[an optimally tuned hybrid with spin-orbit coupling] In3AlS6 (space group R3): theoretical band gap = 2.02 eV
[RPBE] V4Si5As3 (space group P4mm), (001) surface, slab: large: adsorption energy of H by RPBE = -0.20 eV, adsorption energy of H less that of S by RPBE = 0.79 eV
[r2SCAN+rVV10] MgInSbTe (space group Pmn21): volume = 34.2 Å³/atom
[r2SCAN+rVV10] clinopyroxene ZnSiO3 (space group C2/c): density = 4.32 g/cm³, energy above competing phases = 14 meV/atom, cohesive energy = 5.51 eV/atom; vs measured: ZnSiO3 (ilmenite, R-3): density 5.253 g/cm³ (X-ray density, powder X-ray diffraction)
[HSE06+D3] PbF3 (space group P-31c): theoretical least direct gap = 4.56 eV, theoretical band gap with spin-orbit coupling = 4.47 eV, density = 5.75 g/cm³, energy above competing phases = 107 meV/atom
[HISS] 4H-SiC (space group P63mc): theoretical band gap by HISS = 3.68 eV, theoretical excess of the least direct gap over the band gap by HISS = 1.32 eV; vs measured: band gap 3.26 eV (4H, below 5 K)
[DFT-r2SCAN] Ba2Sr2Zr3O8Se2 (space group I4/mmm): energy of formation = -3.27 eV/atom
[r2SCAN+rVV10] (31-1)-oriented Sc5O7 surface (space group C2/m): work function = 1.92 eV
[DFT-r2SCAN] CsOs16Si14Sb2 (space group I4/mmm): net moment = 0.00 μB/atom
[r2SCAN+rVV10] (103)-oriented Cu2MgSiTe4 surface (space group I-42m): surface energy = 0.55 J/m2
[DFT-r2SCAN] ErCuO2 (space group R-3m): bulk modulus = 137 GPa
[DFT-r2SCAN] Fe3Ni (space group P4/mmm): density = 8.10 g/cm³, energy above competing phases = 27 meV/atom, cohesive energy = 4.70 eV/atom, states at Fermi level = 0.78 per eV per atom
[DFT-r2SCAN] HfTaNbC3 (space group Imm2): volume = 11.6 Å³/atom
[DFT-r2SCAN] (0001)-oriented Ca3Hf5Zr2N10 surface (space group R-3m): work function = 3.30 eV
[DFT-HSE06] Bi2In4S9 (space group P21/m): theoretical least direct gap = 2.55 eV, theoretical band gap with spin-orbit coupling = 2.17 eV
[DFT-r2SCAN] Zr20PbBiSb12N2 (space group P31m): bulk modulus = 105 GPa
[DFT-r2SCAN] Ag2BeSiTe4 (space group I-4): theoretical least direct gap = 1.39 eV
[RPBE] (10-1)-oriented Mn2Fe6GeAs7 surface (space group Pm) (remark: on the second side of (10−1), nearest to Fe): barrier to splitting gaseous H2 in RPBE = 0.24 eV, transition-state energy for splitting H2 in RPBE = 0.24 eV
[DFT-r2SCAN] (111)-oriented Co4GeSi7 surface (space group P-43m), slab: large: adsorption energy of CH3 by r2SCAN = 0.09 eV
[DFT-r2SCAN] VWSn (space group P4/nmm): largest atomic moment = 1.39 μB, magnetisation = 0.30 T, size of the spin polarisation at Fermi level = 1 %, lead of parallel spins over the best other order = 6 meV per magnetic atom
[DFT-r2SCAN] CaCr2O4 (space group Pnma): largest atomic moment = 2.39 μB, magnetisation = 0.00 T, lead of parallel spins over the best other order = -24 meV per magnetic atom; vs measured: ordered moment 2.88 μB (for Cr, 1.5 K, neutron powder diffraction)
[DFT-r2SCAN] Ni16Si31B (space group I-43m): volume = 12.8 Å³/atom
[DFT-r2SCAN] (201)-oriented YNi4Si surface (space group Cmmm), without spin polarization: surface energy = 2.05 J/m2
[DFT-r2SCAN] (114)-oriented scheelite-type ScVO4 surface: surface energy = 0.93 J/m2
[DFT-r2SCAN] (110)-oriented SrIrTlH6 surface (space group F-43m): surface energy = 0.29 J/m2
[DFT-r2SCAN] (11-23)-oriented Mo5N6 surface (space group P63/mcm): work function = 4.06 eV
[r2SCAN+rVV10] Hf8ON2 (space group C2/m): theoretical band gap = 0.00 eV
[DFT-r2SCAN] AgTeO3 (space group P21/m): electronic permittivity by r2SCAN = 5.05
[the study of adsorption in HSE06 (starting from r2SCAN+rVV10's structures)] (001)-oriented CoSbSe surface (space group Pbca), slab: large: adsorption energy of CO by HSE06 = -1.53 eV
[DFT-r2SCAN] CoOs4Ir4Au (space group P-3m1): energy of formation = 0.05 eV/atom
[r2SCANh] CuMg31Ti7NbN32 (space group P1): theoretical band gap = 1.63 eV
[DFT-r2SCAN] Pd5PbBi (space group I4/mmm): volume = 17.8 Å³/atom